hexagonal CsThAu₄ in P6/mmm
functional: r2SCAN
E_form: -0.57 eV atom⁻¹

hexagonal ThPtAu in P-6m2
functional: PBE
E_form: -0.86 eV atom⁻¹

orthorhombic ZnBeSi₂O₆ in C222
functional: r2SCAN
E_form: -2.72 eV atom⁻¹

trigonal NaCo(CO₃)₂ in P-31c
functional: r2SCAN
E_form: -1.54 eV atom⁻¹

trigonal Ta₂BS₂ in P-3m1
functional: r2SCAN+rVV10
E_form: -1.06 eV atom⁻¹

orthorhombic Sr₂GaSn in Pmc2₁
functional: r2SCAN
E_form: -0.65 eV atom⁻¹

hexagonal Tl₃AsO₄ in P6₃
functional: r2SCAN
E_form: -1.19 eV atom⁻¹

Li2CaSiO4 in I-42m
functional: r2SCAN
E_form: -2.91 eV atom⁻¹

orthorhombic KNbO₃ in Pnma
functional: r2SCAN
E_form: -2.77 eV atom⁻¹
lab value: KNbO3 (orthorhombic perovskite, Amm2): formation enthalpy -1336 kJ/mol (powder, 298 K, oxide melt solution calorimetry with thermochemical cycle)

nitronium nitrate (N₂O₅)
functional: r2SCAN+rVV10
E_form: -0.18 eV atom⁻¹
lab value: formation enthalpy -43.1 kJ/mol, or -0.0638 eV per atom (at 298 K)

tetragonal CoCuSi₄ in P4/mmm
functional: PBEsol
E_form: -0.26 eV atom⁻¹

tetragonal UO₂(SO₄) in P4₂/m
functional: r2SCAN
E_form: -2.33 eV atom⁻¹
lab value: UO2(SO4) (phase not stated): formation enthalpy -1845.1 kJ/mol (298.15 K)

CaAsS3 in P21/c
functional: r2SCAN
E_form: -1.01 eV atom⁻¹

hexagonal LiSrP in P6₃/mmc
functional: r2SCAN
E_form: -1.16 eV atom⁻¹

orthorhombic TlBiO₂ in Pmm2
functional: r2SCAN
E_form: -0.97 eV atom⁻¹

rhombohedral AgI₂ in R-3m
functional: r2SCAN+rVV10
E_form: -0.10 eV atom⁻¹

trigonal PbBiAs in P-3m1
functional: r2SCAN+rVV10
E_form: -0.05 eV atom⁻¹

gamma-TiFeH₂ in Cmmm
functional: r2SCAN
E_form: -0.25 eV atom⁻¹

cubic YBi₃O₆ in Ia-3
functional: HSE06
E_form: -1.67 eV atom⁻¹

MgAgAs-type LuNiSb
functional: r2SCAN
E_form: -0.96 eV atom⁻¹

orthorhombic MnSiP in Cmce
functional: r2SCAN
E_form: -0.23 eV atom⁻¹

orthorhombic KLiHfS₃ in Cmcm
functional: r2SCAN+rVV10
E_form: -1.73 eV atom⁻¹

AgSn2SbTe4 in Cmmm
functional: r2SCAN+rVV10
E_form: -0.18 eV atom⁻¹

mullite-type Bi₂Al₄O₉
functional: r2SCAN
E_form: -2.67 eV atom⁻¹